Calculated properties

Calculations on neutral boron at an interstitial site (B_i) in cubic Mg2Ge (24-atom cell) with DFT (PBE) yield a computed HOMO-LUMO energy gap ΔE_HL of 0.000 eV.
With DFT (PBE), we obtain for ordered HgSe0.4Te0.6 in R3m, no. 160 a unit cell dimension a of 4.599 Å, a unit-cell parameter c of 56.22 Å, a mass density of 7.467 g/cc, a mean nearest-neighbour (NN) spacing of 2.776 Å and a separation of the closest pair of atoms of 2.701 Å.
Calculations on the δ1-MoN(11-20) surface (10.0 Å film) with DFT (PBE) yield a WF of 4.27 eV. As measured, MoN (phase not stated) has a work function of 5.33 eV (capacitor top electrode material).
With DFT-LDA, we obtain for InGeSbTe4 in R3m, no. 160 a D(E) averaged from about 0.4 eV below to about 0.4 eV above E_F of 0.324 states/eV per atom.
With r2SCAN meta-GGA, we obtain for the Na3BiO4(100) surface in I-42m, no. 121 (7.9 Å film) an ionization energy of 6.12 eV.
With MACE-MPA-0 (machine-learned potential), we obtain for BiGaO3 in R3c, no. 161 a volume per atom of 12.6 Å3/atom.
With rVV10, we obtain for β-InSe (remark: doubtful: the gap is so narrow that the bands may be inverted) a directional harmonic mean hole mass ⟨1/m_h*⟩⁻¹ of 0.091 m0. Measurements on InSe (gamma-rhombohedral, R3m) find a hole mass of 0.17 m_e (along c, quoted measured value from earlier work).
With DFT (PBE), we obtain for the (100) surface of Na4PdPtAs4 in C2/m (13.6 Å film) a computed energy band gap of 0.00 eV.
Calculations on the RbPb2AsBr2(11-20) surface in P-6m2, no. 187 (4.3 Å film) with optB88-vdW yield an E_vac − E_CBM of 2.90 eV.
Calculations on a neutral In vacancy in InAlP2 in P3m1 (36-atom cell) with DFT (PBE) (remark: doubtful) yield a total spin moment per cell of 0.253 μ_B and a largest local spin magnetic moment μ_spin of 0.134 μ_B.
Calculations on ZrNbO4 in P-4m2, no. 115 with WC yield a computed energy band gap of 0.00 eV.
Calculations on the bcc Nb(110) surface (6.9 Å film) with SCAN (remark: doubtful: it includes the strain energy of another functional's geometry) yield an E_surf of 2.16 J/m^2. In the lab, Nb (Im-3m) shows a mean surface energy of 2.1 J/m² (high temperature, printed temperature unit doubtful).
Calculations on the ordered Hg0.4Zn0.6S(11-20) surface in R3m, no. 160 (3.9 Å film) with DFT (PBEsol) yield an E_surf of 0.26 J/m^2.
With PET-MAD-S 1.6 (machine-learned potential), we obtain for Ge3C in P3m1, no. 156 an E_form of 0.56 eV atom⁻¹.
With RPBE, we obtain for PdPtGe in Pm, no. 6 (remark: doubtful: it includes the strain energy of another functional's geometry) an E_form of -0.41 eV atom⁻¹.
With rev-vdW-DF2, we obtain for a two-dimensional (2D) nanosheet of tetragonal PbO (3 layers) a mean nearest-neighbour (NN) spacing of 2.339 Å, an out-of-plane distance between the outermost atoms of 12.72 Å and a mean interlayer distance of 5.159 Å.